First-principles data

[rVV10] Sn2GeZnO4 (Pm): reciprocal of the direction-averaged inverse hole effective mass = 0.704 m_0
[DFT (PBE)] trigonal FeCuOSe(11-20) slab (P3m1), 3.5 Å thick film (remark: not the ground state): avg. NN distance rNN = 2.005 Å, slab thickness between the outermost nuclei = 3.038 Å, shortest nearest-neighbor distance = 1.841 Å
[DFT (r2SCAN)] monoclinic TaYO₄ (P2₁): calculated E_gap = 3.63 eV [lab value: TaYO4 (P2/c): optical gap = 5.1 eV (at an unstated temperature, from absorption and luminescence, on a powder)]
[DFT-LDA] monoclinic GaIn₃Se₃S (Cm), sheet, 2-layer (remark: doubtful): electron affinity = 4.92 eV
[PBE+D3(BJ)] BaSeS (Cc): electron effective mass = 0.26 m_0
[DFT (r2SCAN)] orthorhombic PbSi₂C₃ (Imm2): calculated widest band gap in the vicinity of the Fermi level = 0.988 eV, calculated occupied-unoccupied gap = 0.988 eV
[DFT (PBEsol)] orthorhombic NiCo₂Si₆ (Immm): lattice parameter a = 3.760 Å, unit cell dimension b = 5.334 Å, c-axis lattice parameter = 11.30 Å, crystallographic density Dx = 5.058 g/cm³, avg. NN distance rNN = 2.298 Å, shortest nearest-neighbor distance = 2.293 Å
[DFT (PBE)] marcasite FeTe₂(010) slab, 9.4 Å thick film (remark: doubtful): density of states at the Fermi energy = 0.864 states/eV per atom